Simulation summary

compound, symmetry, lab value, method, remark, energy of formation [eV per atom]
TaOsP, P-62m, -, HSE06 hybrid DFT, doubtful: it includes the strain energy of another functional's geometry, -0.66
Co2CuSi2, P4/mbm, -, DFT-LDA, doubtful: it includes the strain energy of another functional's geometry, -0.50
Ag2GeSTe2, Cmc21, -, optB86b-vdW, doubtful: it includes the strain energy of another functional's geometry, -0.06
Ba2ZrPdO6, Fm-3m, -, BEEF-vdW, -, -2.44
BaMgO2, P4/nmm, -, DFT (PBEsol), -, -2.65
MgZn2S3, P31m, -, r2SCAN meta-GGA, -, -1.21
Sr2CaTe3, P-3m1, -, MACE-MPA-0 (machine-learned potential), -, -1.74
YAlCO, P63mc, -, MACE-MPA-0+D3(BJ) (machine-learned potential), -, -1.77
TiOs2Ge, Fm-3m, -, RPA@r²SCAN, -, -0.38
Ta2ZnC, R-3m, -, HSE06 hybrid DFT, -, -0.47
vacancy-ordered double perovskite Rb2SnCl6, -, "formation enthalpy -1529 kJ/mol (powder, 298 K, solution calorimetry)", DFT (PBEsol), -, -1.55
Pb2Ge2STe3, R3m, -, optB88-vdW, doubtful: it includes the strain energy of another functional's geometry, -0.30